[LDA] wurtzite gallium monophosphide: Debye temperature (elastic) = 443.3 K; vs experimental value: GaP (zincblende, F-43m): Debye temperature 445 K
[r2SCAN] CSi2 in P3m1: Debye temperature (elastic) = 793.0 K
[PBEsol] ZnCaO2 in C2/m: Debye temperature (elastic) = 520.2 K
[PET-OMat-S+D3(BJ) (machine-learned potential)] CuPt-ordered GaAlAs2 in R3m: Debye temperature (elastic) = 348.1 K
[PBE] CrSi2 in I4/mmm: Debye temperature (elastic) = 836.2 K; vs experimental value: CrSi2 (P6222): Debye temperature 793 K (single crystal, from elastic constants, from the single-crystal elastic constants of Nakamura)
[PBE+D3] bct Sn in I4/mmm: Debye temperature (elastic) = 119.6 K; vs experimental value: Sn (phase not stated): Debye temperature 199 K (limit as T approaches 0 K)
[Stillinger-Weber (force field)] ZnHgSe2 in P3m1, P3m1 order with 38% unlike pairs: Debye temperature (elastic) = 205.5 K
[PBEsol] Al2CuRu in P4/mmm: Debye temperature (elastic) = 465.5 K
[LDA] beta-cobalt metal: Debye temperature (elastic) = 549.9 K; vs experimental value: Debye temperature 410 K (cubic)
[PBE] mercury monoxide in R3m: Debye temperature (elastic) = 93.80 K
[MACE-MPA-0 (machine-learned potential)] LiAgO in P4/mmm: Debye temperature (elastic) = 387.2 K
[PBEsol] CdSiCS in P3m1: Debye temperature (elastic) = 477.4 K
[SevenNet-l3i5 (machine-learned potential)] B2AlSb3 in Imm2: Debye temperature (elastic) = 304.3 K
[PET-OMAD-S (machine-learned potential)] Al3NPAs in Imm2: Debye temperature (elastic) = 494.0 K
[PET-OMAD-S (machine-learned potential)] indium(II) telluride in Immm: Debye temperature (elastic) = 189.9 K; vs experimental value: InTe (I4/mcm): Debye temperature 169 K (single crystal, calorimetric, T^3 term of the specific heat)
[PBEsol] GaInP2 in P3m1: Debye temperature (elastic) = 345.9 K